First-principles data

* ZnAlPSe [Pmc21]: r²SCAN ε_elec from r2SCAN 6.74
* CrVO4-type AlPO4: r²SCAN ε_elec from r2SCAN 2.81 [measured: AlPO4 (P3221): electronic permittivity = 2.35 (along c, optical value quoted from Weber's handbook)]
* AgBi2S3Cl [P21/m]: GGA-PBE V/N 24.1 Å³/atom [measured: volume = 23.39 Å³/atom (diffraction)]
* KI [Pm-3m]: GGA-PBE net spin moment 0.00 Bohr magnetons per atom
* YCo2Ge2 [I4/mmm]: r²SCAN modulus of rigidity (G) 84 GPa, Young modulus 210 GPa
* CsPO3 [Pnma]: r²SCAN E_form -2.44 eV per atom [measured: CsPO3 (phase not stated): formation enthalpy = -296.7 kcal/mol (298 K)]
* NiMnTe [P4/nmm]: r²SCAN V/N 17.7 Å³/atom
* MnFe3Ge2 [Amm2]: r²SCAN V/N 12.8 Å³/atom
* A-site-ordered perovskite YMn3Al4O12: PBEsol+DMFT at 600 K, paramagnetic max. local √⟨m_z²⟩ (DMFT) 4.04 μB, max. long-lived local moment m_z (DMFT, PM phase) 4.0 μB, E_g (DMFT, paramagnetic) 3.0 eV
* LaPtSb [F-43m], nonmagnetic calculation: r²SCAN calculated density 9.46 g/cm3, E_coh 5.35 eV per atom
* La2TeBr2 [P-3m1]: r²SCAN+rVV10 calculated density 5.49 g/cm3, E_coh 4.73 eV per atom, density of states at the Fermi level 0.464 per eV per atom
* KLi3PbO4 [P-1]: r²SCAN calculated density 4.97 g/cm3, energy relative to the most stable decomposition products -4 meV/atom, E_coh 3.88 eV per atom
* KAs [P212121]: HSE calculated band-gap energy 1.33 eV
* hexagonal ZrRuAs: r²SCAN calculated density 9.02 g/cm3, energy relative to the most stable decomposition products 7 meV/atom, E_coh 5.90 eV per atom, density of states at the Fermi level 0.79 per eV per atom
* V2O5 [I213]: r²SCAN+U calculated density 1.54 g/cm3, energy relative to the most stable decomposition products 74 meV/atom [measured: V2O5 (orthorhombic, Pmmn): density = 3.36 g/cm³]
* Cs3Au3Bi2 [R-3m]: HSE calculated band-gap energy 1.53 eV